Formula	Space group	Case	Theory	Remark	Magnetic moment [μ_B/atom]	measured
rhombohedral La2FeSn	No. 160	-	DFT-HSE06	not the ground state; doubtful: it relaxed to a cell whose proportions differ from the given one's by over 8%	0.51	-
cubic MnCo2Al	No. 225	-	r2SCAN+SOC	-	1.04	saturation moment per atom = 0.99 μB (polycrystal, 5 K, SQUID magnetometry)
Cs2SrMnI6	Fm-3m	-	r2SCAN+rVV10	-	0.50	-
FePt2	C2/m	-	AM05	-	1.18	-
orthorhombic Mo3Mn	No. 65	-	HSE03	-	0.92	-
tetragonal NiCo2GeSi2	No. 99	-	DFT-r2SCAN	-	0.29	-
Ag4RhNi	I422	-	DFT-r2SCAN	-	0.21	-
hexagonal Ti2Zn	No. 194	lattice parameters set to Ti2Al values	DFT (LDA)	-	0.00	-
Mn2NiAl3	P4/mmm	-	DFT-PBEsol	-	0.70	-
cubic V3Zn	No. 223	lattice parameters set to V3Au values	WC	-	0.35	-
NbCoNiSi2	F222	-	AM05	-	0.03	-
GdIr2Ga2	I4/mmm	-	PBEsol+U	-	1.44	-
Cu8Co	I4/mmm	on the lattice of Cu8Al	vdW-DF-cx	-	0.13	-
tetragonal CoNi8	No. 139	-	DFT (LDA)	-	0.72	-
cubic TaFe2Al	No. 225	lattice parameters set to VFe2Al values	DFT (LDA)	-	0.00	-
rhombohedral CoNbO3	No. 148	-	DFT-PBEsol	-	0.00	-